{"compound": "cubic HfAs", "space_group": "Fm-3m", "method": "a learned potential, on a structure that the potential relaxed and DFT didn't", "V_MLIP (MLIP-relaxed geometry, not DFT-relaxed) [A^3/atom]": 19.52, "E_f (MLIP energy and geometry, not DFT-relaxed) [eV per atom]": -1.103, "MLIP energy above competing phases (MLIP-relaxed structure, no DFT relaxation) [meV/atom]": 81}
{"compound": "cubic NiAs", "space_group": "F-43m", "method": "a learned potential, on a structure that the potential relaxed and DFT didn't", "V_MLIP (MLIP-relaxed geometry, not DFT-relaxed) [A^3/atom]": 18.08, "E_f (MLIP energy and geometry, not DFT-relaxed) [eV per atom]": 0.103, "MLIP energy above competing phases (MLIP-relaxed structure, no DFT relaxation) [meV/atom]": 452, "experiment": "NiAs (P63/mmc): volume 14.07 Å³/atom (diffraction); NiAs (hexagonal, P63/mmc): formation enthalpy -72 kJ/mol (298 K)"}